We ran r2SCAN + spin-orbit coupling on C11H17NO2 (space group P21) and found that its r2SCAN gap with the coupling is 4.43 eV.
We ran r2SCAN + spin-orbit coupling on C9H19B10N (space group P-1) and found that its r2SCAN gap with the coupling is 4.31 eV.
When C16H18Se2 (space group P-1) is calculated with r2SCAN + spin-orbit coupling, the r2SCAN gap with the coupling is 2.92 eV.
We ran r2SCAN + spin-orbit coupling on K2 La1 Te4 Y1 (space group P2/m) and found that its r2SCAN gap with the coupling is 1.50 eV.
We ran r2SCAN + spin-orbit coupling on C5H4CaN2O5 (space group P21/c) and found that its r2SCAN gap with the coupling is 2.96 eV.
When LiInCl2 (space group Ima2) is calculated with r2SCAN + spin-orbit coupling, the r2SCAN gap with the coupling is 2.32 eV.
When Sc(HCO2)3 (space group R-3c) is calculated with r2SCAN + spin-orbit coupling, the r2SCAN gap with the coupling is 4.18 eV.
When As2 Ba3 S8 (space group P-3m1) is calculated with r2SCAN + spin-orbit coupling, the r2SCAN gap with the coupling is 1.48 eV.
When Ba1 Ce1 F8 Na2 (space group I-4m2) is calculated with r2SCAN + spin-orbit coupling, the r2SCAN gap with the coupling is 2.84 eV.
We ran r2SCAN + spin-orbit coupling on ordered AuBr0.75Cl0.25 (space group Cmm2) and found that its r2SCAN gap with the coupling is 1.77 eV.
When C10H22Br2N2 (space group C2/c) is calculated with r2SCAN + spin-orbit coupling, the r2SCAN gap with the coupling is 5.42 eV.
We ran r2SCAN + spin-orbit coupling on RbCO3 (space group C2/c) and found that its r2SCAN gap with the coupling is 5.18 eV.
We ran r2SCAN + spin-orbit coupling on Cs3 Nb1 Po1 S3 (space group R3m) and found that its r2SCAN gap with the coupling is 1.93 eV.
When C16H18NPS2 (space group P-1) is calculated with r2SCAN + spin-orbit coupling, the r2SCAN gap with the coupling is 2.67 eV.
We ran r2SCAN + spin-orbit coupling on Nb2O5 (space group P-1) and found that its r2SCAN gap with the coupling is 2.80 eV. Experiment gives Nb2O5 (orthorhombic, Pbam) a band gap of 3.5 eV.
When As1 P1 Sn1 Zn1 (space group R3m) is calculated with r2SCAN + spin-orbit coupling, the r2SCAN gap with the coupling is 0.21 eV.
When Sb2 Sn1 Zn1 (space group I-42d) is calculated with r2SCAN + spin-orbit coupling, the r2SCAN gap with the coupling is 0.00 eV. As measured, it has a band gap of 0.4 eV.
We ran r2SCAN + spin-orbit coupling on Rb4KH5 (space group Immm) and found that its r2SCAN gap with the coupling is 3.37 eV.
We ran r2SCAN + spin-orbit coupling on K3LaY2Se6 (space group C2/m) and found that its r2SCAN gap with the coupling is 2.30 eV.
We ran r2SCAN + spin-orbit coupling on O12 Rb4 Sn1 U3 (space group Im-3m) and found that its r2SCAN gap with the coupling is 1.00 eV.
We ran r2SCAN + spin-orbit coupling on Cu1 Se3 Ta1 (space group Pnma) and found that its r2SCAN gap with the coupling is 0.34 eV.
When K2LiSrBr5 (space group Cmc21) is calculated with r2SCAN + spin-orbit coupling, the r2SCAN gap with the coupling is 4.93 eV.
We ran r2SCAN + spin-orbit coupling on Ag1 Ca1 P1 (space group Pnma) and found that its r2SCAN gap with the coupling is 0.57 eV.
When Cl8 La1 Pb2 Rb1 (space group Pmmm) is calculated with r2SCAN + spin-orbit coupling, the r2SCAN gap with the coupling is 3.33 eV.
We ran r2SCAN + spin-orbit coupling on Cl2 Cs1 I1 (space group R-3m) and found that its r2SCAN gap with the coupling is 2.56 eV.
When Sc(NO3)3·5H2O (space group P-1) is calculated with r2SCAN + spin-orbit coupling, the r2SCAN gap with the coupling is 3.85 eV.
We ran r2SCAN + spin-orbit coupling on C11H11ClN2O3 (space group P-1) and found that its r2SCAN gap with the coupling is 2.99 eV.
When LiGe2O2(AsO4) (space group C2/c) is calculated with r2SCAN + spin-orbit coupling, the r2SCAN gap with the coupling is 3.74 eV.
We ran r2SCAN + spin-orbit coupling on La1 O2 Sc1 Se1 (space group Cmcm) and found that its r2SCAN gap with the coupling is 2.53 eV.
We ran r2SCAN + spin-orbit coupling on C11H13NO (space group P21) and found that its r2SCAN gap with the coupling is 3.45 eV.
We ran r2SCAN + spin-orbit coupling on Fr1 Ni1 P1 S4 (space group I4/mcm) and found that its r2SCAN gap with the coupling is 1.25 eV.
We ran r2SCAN + spin-orbit coupling on Pb2(C2O4)Cl2 (space group C2/m) and found that its r2SCAN gap with the coupling is 3.18 eV.